crystal  space group  case  measured  functional  result
8H-SiC  P63mc  Sn substituting for Si (site 4 of 4), 12.5% Sn  -  DFT-HSE06  a-axis length 3.134 Å; lattice constant c 20.57 Å; ⟨dNN⟩ (dopant site, 4-fold coordination) 2.073 Å; relative change in mean atomic volume 6.396 %
L10 NiFe  -  lead replacing nickel, 1 of 16 replaced  -  DFT-r2SCAN  a-axis length 2.525 Å; lattice constant c 3.627 Å; ⟨dNN⟩ (dopant site, 12-fold coordination) 2.659 Å; relative change in mean atomic volume 3.534 %
zinc-blende gallium(III) nitride  F-43m  copper replacing gallium, 1 of 16 replaced  -  DFT-r2SCAN  a-axis length 4.498 Å; ⟨dNN⟩ (dopant site, 4-fold coordination) 1.980 Å; relative change in mean atomic volume 0.025 %
CdHg3SeTe3  R3m  bismuth replacing tellurium, 1 of 12 replaced  -  DFT-r2SCAN  a-axis length 9.149 Å; lattice constant c 11.24 Å; ⟨dNN⟩ (dopant site, 4-fold coordination) 2.818 Å; relative change in mean atomic volume 0.262 %
ramsdellite-type titania  -  lithium replacing titanium, 1 of 8 replaced  -  DFT-HSE06  a-axis length 9.746 Å; lattice constant b 2.968 Å; lattice constant c 4.913 Å; ⟨dNN⟩ (dopant site, 6-fold coordination) 2.201 Å; relative change in mean atomic volume 4.218 %
MgFeCr4O8  Imm2  -  -  DFT-PBEsol  a-axis length 5.898 Å; lattice constant b 5.920 Å; lattice constant c 8.121 Å
Ni3CuAl6  P3m1  gallium replacing aluminum (site 1 of 6), with 16.7% gallium  -  DFT-r2SCAN  a-axis length 4.027 Å; lattice constant c 9.802 Å; ⟨dNN⟩ (dopant site, 6-fold coordination) 2.444 Å; relative change in mean atomic volume 0.146 %
CaScTiPt2  I-4m2  tantalum replacing scandium, 1 of 5 replaced  -  DFT-r2SCAN  a-axis length 4.427 Å; lattice constant c 10.77 Å; ⟨dNN⟩ (dopant site, 4-fold coordination) 2.529 Å; relative change in mean atomic volume -0.440 %
stannite CZGS  I-42m  -  a = 5.34 Å  DFT-r2SCAN  a-axis length 5.281 Å; lattice constant c 10.62 Å
TaNbW2C3  R3m  boron replacing carbon (site 3 of 3), 1 of 12 replaced  -  DFT-r2SCAN  a-axis length 3.091 Å; lattice constant c 30.11 Å; ⟨dNN⟩ (dopant site, 6-fold coordination) 2.232 Å; relative change in mean atomic volume 0.533 %
Y7Pt2Se2  Imm2  -  -  DFT-r2SCAN  a-axis length 3.914 Å; lattice constant b 15.27 Å; lattice constant c 9.428 Å
HfRuPdGa  I-4m2  -  -  DFT-r2SCAN  a-axis length 4.227 Å; lattice constant c 6.979 Å
Pd3As  P1  -  -  DFT-r2SCAN  a-axis length 4.838 Å; lattice constant b 7.516 Å; lattice constant c 7.516 Å
HfPtSe2Te2  Cm  -  -  r²SCAN+D3(BJ)  a-axis length 14.08 Å; lattice constant b 3.829 Å; lattice constant c 6.447 Å; density 8.391 g cm⁻³; nearest-neighbor distance averaged over all atoms 2.606 Å; conventional-cell β 116.4 °
NbNi2Si2  I4/mmm  -  -  DFT-r2SCAN  a-axis length 3.587 Å; lattice constant c 9.917 Å; density 6.934 g cm⁻³; nearest-neighbor distance averaged over all atoms 2.342 Å; shortest interatomic distance d_min 2.231 Å
SrNiCuGa  R3m  lithium replacing copper, 1 of 8 replaced  -  DFT-r2SCAN  a-axis length 4.201 Å; lattice constant c 15.77 Å; ⟨dNN⟩ (dopant site, 6-fold coordination) 2.516 Å; relative change in mean atomic volume 0.418 %
manganese distannide (MnSn2)  I4/mcm  -  a = 6.66 Å (tI12)  DFT-r2SCAN  a-axis length 6.748 Å; lattice constant c 5.647 Å
WRuNi2  I-4m2  iron replacing ruthenium, 1 of 8 replaced  -  DFT-r2SCAN  a-axis length 3.689 Å; lattice constant c 7.345 Å; ⟨dNN⟩ (dopant site, 12-fold coordination) 2.579 Å; relative change in mean atomic volume -0.471 %
HfPt3Se8  -  nanosheet  -  DFT-PBEsol  a-axis length 3.706 Å; lattice constant b 12.40 Å; geometric thickness (center to center of the outermost atoms) 3.183 Å
BaSrAl2  Cmcm  -  -  DFT-PBEsol  a-axis length 4.524 Å; lattice constant b 17.43 Å; lattice constant c 7.755 Å; density 3.030 g cm⁻³; nearest-neighbor distance averaged over all atoms 3.037 Å; shortest interatomic distance d_min 2.592 Å
MgLa2Sn9  P4/mmm  lead replacing tin (site 3 of 4), 1 of 18 replaced  -  DFT-r2SCAN  a-axis length 4.793 Å; lattice constant c 14.15 Å; ⟨dNN⟩ (dopant site, 12-fold coordination) 3.431 Å; relative change in mean atomic volume 0.571 %
Ba2Au3Si  Pmm2  -  -  DFT-r2SCAN  a-axis length 4.550 Å; lattice constant b 4.591 Å; lattice constant c 8.005 Å
Sr2LaSbO6  P21/c  -  -  DFT-r2SCAN  a-axis length 5.907 Å; lattice constant b 6.055 Å; lattice constant c 10.27 Å
AgBiSTe  P4/nmm  Sn substituting for Bi, 1 in 8  -  DFT-r2SCAN  a-axis length 4.631 Å; lattice constant c 9.714 Å; ⟨dNN⟩ (dopant site, 4-fold coordination) 2.764 Å; relative change in mean atomic volume 0.756 %